According to r2SCAN meta-GGA, Y2RuTe [R-3m] has a formation enthalpy of -0.77 eV per atom. At the DFT (PBEsol) level, Cr2Ir [Cmcm, orthorhombic] (under +1.12% shear between [100] and [010]) shows a D(E) averaged from about 0.2 eV below to about 0.2 eV above EF of 1.188 states/eV per atom, an E_strained − E_unstrained of 0.733 meV/atom and a shear stress component of 1.717 GPa. According to DFT-LDA, CaMg5P4 [P-3m1, trigonal] (+2.4% (0001) biaxial strain) has a calculated bandgap of 0.95 eV. According to DFT (PBEsol), KBe2BO3F2 [R32] (-0.75% biaxial strain in the (10-10) plane) has a calculated bandgap of 6.18 eV. In experiments on unstrained KBe2BO3F2 (R32), the optical gap is 8.43 eV (UV absorption edge). According to r2SCAN meta-GGA, Cd6Se5Te [P31m, trigonal] has an atomic volume of 29.9 Å^3/atom. According to DFT (PBEsol), AsCu3 [P6322, hexagonal] has an atomic volume of 14.6 Å^3/atom. In the lab, AsCu3 (P-3c1) shows a volume of 13.48 Å³/atom (diffraction). At the r2SCAN meta-GGA level, CdPb4Te5 [I4/mmm] shows a crystal density of 7.794 g/cc, a mean nearest-neighbour (NN) spacing of 3.124 Å, an a-axis lattice constant of 4.583 Å, a unit-cell edge length c of 32.04 Å and an avg. NN distance at the Pb site (6 neighbors) of 3.246 Å. At the HISS+SOC level, Co2Mo [Cmcm, orthorhombic] (at 20 GPa) shows a D(E) averaged from about 0.2 eV below to about 0.2 eV above EF of 0.520 states/eV per atom. According to r2SCAN meta-GGA, Al3Co2Cu2Ru [I4mm, tetragonal] has a magnetic moment of 0.50 μB per atom. At the PET-OMAD-S (machine-learned potential) level, Al6AsP5 [P-4m2, tetragonal] shows an atomic volume of 20.8 Å^3/atom. According to DFT (PBEsol), Ag2NiO2 [R-3m, rhombohedral] has a formation enthalpy of -0.45 eV per atom. According to MACE-MPA-0 (machine-learned potential), Al2Ga4N3P3 [C222, orthorhombic] has a lowest Γ-point phonon frequency excluding acoustic modes (imaginary reported as negative) of 100.2 cm-1. At the HSEsol level, C5Si4Zr [I-4, tetragonal] shows an atomic volume of 11.2 Å^3/atom. According to TM, OZn [F-43m, cubic] (ε_[001] = +1.5%, uniaxial) has an atomic volume of 12.0 Å^3/atom. Experimentally, unstrained OZn (P63mc) has a volume of 11.90 Å³/atom (293 K, diffraction). At the r²SCAN+D3(BJ) level, Pt2S3Se3Ti [Cm, monoclinic] (-2.25% biaxial (001) strain at constant perpendicular cell length) shows a mean nearest-neighbour (NN) spacing of 2.397 Å, a minimum first-shell coordination distance d_min of S of 2.312 Å and a longest S–neighbour distance in the first coordination sphere of 2.500 Å. At the HSE06 hybrid DFT level, GaHfNiPd [F-43m, cubic] shows a D(E) averaged from about 0.2 eV below to about 0.2 eV above EF of 0.476 states/eV per atom and a mean Fermi velocity ⟨vF⟩ of 4.827 10⁵ m/s. According to r²SCAN+SOC, Cu3Pt2Sr [P6/mmm, hexagonal] has a D(E) averaged from about 0.2 eV below to about 0.2 eV above EF of 0.398 states/eV per atom. At the vdW-DF-cx level, Au3Fe6Ir2Rh [C2/m, monoclinic] shows a magnetic moment of 1.67 μB per atom. According to HSE06 hybrid DFT, MgPt5 [Cmmm, orthorhombic] has a lowest Γ-point phonon frequency excluding acoustic modes (imaginary reported as negative) of 93.32 cm-1. At the DFT (PBEsol) level, LiRh2Zr [P4/mmm, tetragonal] shows a lowest Γ-point phonon frequency excluding acoustic modes (imaginary reported as negative) of 121.8 cm-1. According to DFT (PBEsol), AsSrZn [C2/m, monoclinic] has an atomic volume of 24.5 Å^3/atom. According to r²SCAN+rVV10, SbSe2 [C2/m, monoclinic] (remark: doubtful: it includes the strain energy of another functional's geometry) has a formation enthalpy of -0.23 eV per atom. At the r²SCAN+rVV10 level, Ge2Sb2SnTe6 [R3m, rhombohedral] (at 4 GPa) shows a lowest Γ-point phonon frequency excluding acoustic modes (imaginary reported as negative) of 34.25 cm-1. At the MACE-MPA-0 (machine-learned potential) level, Na2O4Pd3 [Immm, orthorhombic] (ε_[001] = +2%, uniaxial) shows an atomic volume of 12.7 Å^3/atom.